DFT results

* OsGe (space group P213): DFT-PBEsol lattice constant a 4.882 Å, density 15.00 g/cm³, mean distance to the nearest neighbour 2.438 Å, shortest distance from Os to its first shell of neighbours 2.438 Å, longest distance from Os to its first shell of neighbours 2.478 Å
* Ga5AlN6 (space group Cm): DFT-PBE volume 12 Å³ per atom
* skutterudite-type nickel triphosphide: SevenNet-l3i5 (machine-learned potential) volume 15 Å³ per atom; vs experimental value: volume 14.92 Å³/atom (diffraction)
* GaCuAsCl (space group I212121): PET-OMat-S (machine-learned potential) lowest optical phonon at the zone centre (negative if imaginary) 12.47 cm⁻¹
* Sc2Al3B3N8 (space group Pm), at 2 GPa: DFT-r2SCAN lattice constant a 5.428 Å, lattice constant b 2.994 Å, lattice constant c 9.264 Å, density 3.478 g/cm³, mean distance to the nearest neighbour 1.716 Å, shortest distance from Sc to its first shell of neighbours 2.000 Å
* SiO2 (silicon(IV) oxide) (space group P6222), (10-10) biaxial strain, ε = -2.4%: DFT-PBEsol energy relative to the unstrained cell 10.39 meV/atom, mean in-plane stress, positive in tension -4.821 GPa
* BiInCu4 (space group P-6m2), under 8 GPa pressure: DFT-r2SCAN change in volume -7.567 %
* Zn2Cd2S3Se (space group P3m1), keeping the Mg2Zn2S3Se lattice: revPBE electron effective mass 0.15 electron masses